## TiNbCu3 (space group I4mm), +1.5% biaxial strain in the (001) plane
PBEsol results
length of lattice vector a: 3.121 angstrom
c-axis lattice parameter: 14.16 angstrom
density ρ: 7.981 g/cm3
average nearest-neighbour interatomic distance: 2.569 angstrom
shortest Cu–neighbor distance in the first coordination shell: 2.518 angstrom
first-shell Cu bond distance (max.): 3.151 angstrom

## ScNi5 (space group No. 191)
PBE results
length of lattice vector a: 4.747 angstrom
c-axis lattice parameter: 3.964 angstrom
density ρ: 7.263 g/cm3
average nearest-neighbour interatomic distance: 2.447 angstrom
lab value: a = 4.69, c = 3.887 Å (diffraction)

## MnFeNi6 (space group No. 123)
PBEsol results
length of lattice vector a: 3.499 angstrom
c-axis lattice parameter: 7.005 angstrom
density ρ: 8.964 g/cm3
average nearest-neighbour interatomic distance: 2.461 angstrom
shortest Mn–neighbor distance in the first coordination shell: 2.474 angstrom
first-shell Mn bond distance (max.): 2.495 angstrom

## HfNbO4 (space group No. 115), at 15 GPa
PBEsol results
length of lattice vector a: 3.483 angstrom
c-axis lattice parameter: 4.893 angstrom
density ρ: 9.382 g/cm3
average nearest-neighbour interatomic distance: 2.050 angstrom
shortest Hf–neighbor distance in the first coordination shell: 2.059 angstrom
first-shell Hf bond distance (max.): 2.225 angstrom